Crystal; Space group; Case; Theory; Remark; Result; measured
Rb2GeAs2; Ibam; neutral As vacancy, 30-atom cell; DD-r²SCANH; -; "calculated largest gap near E_F 1.270 eV; calculated electronic gap between occupied and empty levels 1.270 eV; total spin moment m_s of the cell 1 μB; maximum local spin moment 0.176 μB"; -
Ba₂LaTaO₆; R3̄; fluorine dopant on an oxygen site (FO), 1 out of 18; DFT-HSE06; doubtful: the k-mesh, or the interpolation on it, may be too coarse; calculated largest gap near E_F 5.043 eV; -
SrAl₂Se₄; Cccm; cadmium dopant on an aluminum site (CdAl), 1 out of 16; DFT-PBEsol; -; "calculated largest gap near E_F 2.834 eV; calculated electronic gap between occupied and empty levels 0.000 eV"; -
Ba₃Ti₂PbO₉; P3̄m1; neutral vacancy on the barium sublattice (VBa) (site 2 of 2), calculated in a cell of 30 atoms; DD-PBE0; doubtful: a hybrid seldom loses a moment, so this one has probably kept a false state from its start; "calculated largest gap near E_F 2.218 eV; calculated electronic gap between occupied and empty levels 0.000 eV; total spin moment m_s of the cell 0.000 μB; maximum local spin moment 0.201 μB"; -
HfAsO₄F; C2/m; -; B3LYP; -; "calculated largest gap near E_F 7.065 eV; calculated electronic gap between occupied and empty levels 7.065 eV"; -
CaTlTeI; -; sulfur dopant on an iodine site (SI) in a sheet, 1 out of 9; HISS; -; "calculated largest gap near E_F 2.304 eV; calculated electronic gap between occupied and empty levels 0.822 eV; total spin moment m_s of the cell 1 μB; maximum local spin moment 0.632 μB"; -
GaAl₃As₂Sb₂; P3m1; -; DFT-HSE06; -; "calculated largest gap near E_F 0.443 eV; calculated electronic gap between occupied and empty levels 0.443 eV"; -
CdSiP2; I-42d; Ta substituting for Cd, 1 in 10; r²SCAN+rVV10; -; "calculated largest gap near E_F 0.764 eV; calculated electronic gap between occupied and empty levels 0.075 eV"; undoped CdSiP2 (I-42d): band gap = 2.2 eV
Cd₅B₃O₉Cl; Cm; -; WC; -; "calculated largest gap near E_F 1.889 eV; calculated electronic gap between occupied and empty levels 1.889 eV"; -
ilmenite nickel titanium trioxide; -; molybdenum dopant on a titanium site (MoTi), 1 out of 8; sX-LDA; "not the ground state; doubtful"; "calculated largest gap near E_F 2.248 eV; calculated electronic gap between occupied and empty levels 1.717 eV; total spin moment m_s of the cell 14 μB; maximum local spin moment 1.808 μB"; -
Mg₃Cd₂ZnSe₆; P3m1; neutral vacancy on the cadmium sublattice (VCd) (site 2 of 2), calculated in a cell of 48 atoms; DD-RSH-CAM; -; "calculated largest gap near E_F 1.831 eV; calculated electronic gap between occupied and empty levels 0.360 eV; total spin moment m_s of the cell 2 μB; maximum local spin moment 0.362 μB"; -
β-dialuminium titanium pentaoxide; Cmcm; palladium dopant on a titanium site (PdTi), 1 out of 6; DFT-PBEsol; -; "calculated largest gap near E_F 1.322 eV; calculated electronic gap between occupied and empty levels 1.322 eV"; -
Y2MnSnO6; R3; -; DD-r²SCANH; -; "calculated largest gap near E_F 3.927 eV; calculated electronic gap between occupied and empty levels 3.927 eV; maximum local spin moment 4.583 μB"; -
Cd3AsI3; Pm; Sn substituting for As, 1 in 4; DFT-HSE06; doubtful: a hybrid seldom loses a moment, so this one has probably kept a false state from its start; "calculated largest gap near E_F 0.832 eV; calculated electronic gap between occupied and empty levels 0.000 eV; total spin moment m_s of the cell 0.000 μB; maximum local spin moment 0.000 μB"; -
cubic double perovskite strontium aluminum niobate; -; mercury dopant on an aluminum site (HgAl), 1 out of 4; r²SCAN+rVV10; doubtful; calculated largest gap near E_F 2.070 eV; -
Ga₃Al₃B₂P₈; R3m; nitrogen dopant on a phosphorus site (NP) (site 1 of 8), 1 out of 24; r²SCAN+D3(BJ); -; "calculated largest gap near E_F 1.005 eV; calculated electronic gap between occupied and empty levels 1.005 eV"; -